We ran DFT-PBEsol on the (001) surface plane of BiPO4 (bismuth orthophosphate) (Cmcm) (14.4 Å thin film) and found that its E_surf is 0.37 J m-2.
We ran DFT (LDA) on a neutral vacancy on the S sublattice (V_S) (site 1 of 4) in a sheet of Mo3S4Te2 (relative to the pure elements, supercell of 27 atoms) (remark: doubtful: it includes the strain energy of another functional's geometry) and found that its formation energy E_f is 3.08 eV.
We ran DFT-PBEsol on Sb substituting for Si (next to 3 Co, 6 Ru and 2 Si) in RuCoSi (P-62m) (1 in 9) and found that its a is 6.804 Å, its lattice parameter c is 2.776 Å, its avg. dopant–NN distance (11 neighbors) is 2.609 Å and its change in average atomic volume is 3.108 %.
We ran DFT-PBE on PbSiC2 (P3m1) and found that its V/N is 14.3 A^3/atom.
When the (100) surface plane of CoCu2 (C2/m) (12.2 Å thin film) is calculated with DFT-PBEsol, the E_surf is 2.24 J m-2.
We ran DFT-PBE on a neutral vacancy on the Al sublattice (V_Al) in ordered In0.75Al0.25P (Pmm2) (supercell of 32 atoms) and found that its avg. 1NN radial relaxation around the defect (+ outward, − inward) is -0.036 Å and its maximum host-atom displacement is 0.138 Å.
When a sheet of Mo2S3Se (P21/m) (2 layers) is calculated with DFT-r2SCAN, the VBM depth below vacuum is 5.21 eV.
When the (100) surface plane of TaSiAs (P4/nmm) (3.5 Å thin film) is calculated with DFT (LDA), the vacuum work function is 5.04 eV.
When chalcopyrite silver indium disulfide (I-42d) is calculated with PET-OMat-S (machine-learned potential), the V/N is 25.2 A^3/atom. Measurements on it find a volume of 24.16 Å³/atom (diffraction).
We ran r2SCAN+rVV10 on a Ga atom occupying a Si lattice site (Ga_Si) in HfNi2Si2 (I4/mmm) (1-in-10 replacement) and found that its substitutional energy is 0.94 eV.
When ordered Hf0.5Ti0.5Si (Pmc21) is calculated with DFT-PBE, the N(E) within ~0.4 eV of EF is 0.366 states/eV per atom.
When ordered In0.2Al0.8P0.4As0.6 (R3m) is calculated with DFT-PBEsol, the a is 4.009 Å and the lattice parameter c is 49.29 Å.
We ran vdW-DF-cx on Au substituting for Mg in MgSiN2 (R-3m) (1 in 7) (remark: doubtful: it includes the strain energy of another functional's geometry) and found that its substitutional energy is 6.58 eV.
We ran DFT-PBE on ZrAgCu4 (F-43m) (remark: doubtful: the k-mesh, or the interpolation on it, may be too coarse) and found that its N(E) within ~0.4 eV of EF is 0.456 states/eV per atom.
When the (001) surface of AgO (P21/c) (10.7 Å film) is calculated with DFT-r2SCAN, the VBM depth below vacuum is 5.89 eV.
When Cs2FI (R-3m) is calculated with HSE06@PBE, the theoretical VBM–CBM gap is 4.50 eV.
We ran DFT-PBEsol on the (110) surface of TiZrN2 (P4/mmm) (11.0 Å film) and found that its E_surf is 1.47 J m-2.
We ran DFT-r2SCAN on a neutral vacancy on the Ti sublattice (V_Ti) in L12 TiRh3 (supercell of 32 atoms) and found that its avg. 1NN radial relaxation around the defect (+ outward, − inward) is -0.021 Å and its maximum host-atom displacement is 0.021 Å.
When the (100) surface plane of ordered GaP0.8Sb0.2 (Imm2) (6.0 Å thin film) is calculated with HSE06@PBE, the theoretical Eg (direct) is 1.190 eV.
We ran DFT-PBEsol on ordered Cs0.5Rb0.5Cl (P4/mmm) and found that its ρ_calc is 3.776 g/cm³, its mean nearest-neighbour (NN) spacing is 3.457 Å, its average distance from Rb to its 8 nearest neighbors is 3.457 Å and its average distance from Cs to its 8 nearest neighbors is 3.457 Å.
When Nb3CN2 (I4/mmm) is calculated with PET-OMat-S (machine-learned potential), the Hill-averaged shear modulus GH is 140.1 GPa, the Hill-averaged Young's modulus is 359.1 GPa, the stiffness matrix element C11 is 476.2 GPa, the stiffness matrix element C12 is 283.8 GPa, the stiffness matrix element C13 is 109.8 GPa and the stiffness matrix element C33 is 520.1 GPa.
We ran r2SCAN+D3(BJ) on BiIr2NbS8 (Pmn21) and found that its E_f is -0.66 eV atom⁻¹.
When ordered AlAs0.5P0.5 (P-4m2) is calculated with DFT (LDA), the V/N is 21.3 A^3/atom.
We ran DFT-r2SCAN on ordered Hf0.25Ti0.75 (P63/mmc) and found that its N(E) within ~0.2 eV of EF is 0.963 states/eV per atom.
We ran SevenNet-0 (machine-learned potential) on Li4Ag8Zn3Ga (Pm-3m) and found that its V/N is 16.1 A^3/atom.
When NaCl-type ytterbium(II) sulfide is calculated with PET-OMat-S (machine-learned potential), the maximum phonon frequency at Γ (simulation cell) is 279.6 1/cm.
When Ge5Si7 (Cm) is calculated with rSCAN, the theoretical max. energy gap near EF is 0.774 eV and the theoretical HOMO-LUMO gap is 0.774 eV.
We ran DFT-PBE on the (001) surface of diamond cubic Si (Fd-3m) (21.7 Å film, hydrogen-capped) and found that its electron affinity (EA) is 4.01 eV.
We ran r2SCAN+D3(BJ)-ATM on a neutral vacancy on the O sublattice (V_O) in t-hafnium(IV) oxide (48-atom simulation cell, O-rich chemical potentials) (remark: doubtful: it includes the strain energy of another functional's geometry) and found that its formation energy E_f is 6.48 eV.
When Hf2CSi (Imm2) is calculated with LDA+SOC, the N(E) within ~0.4 eV of EF is 0.658 states/eV per atom.
When the (100) surface plane of ordered Si0.5Ge0.5 (Pmma) (4.0 Å thick hydrogen-passivated film) is calculated with HSE06@PBE, the electron affinity (EA) is 2.59 eV.
We ran HSEsol on a two-dimensional (2D) nanosheet of W2NbReS8 and found that its theoretical VBM–CBM gap is 2.34 eV.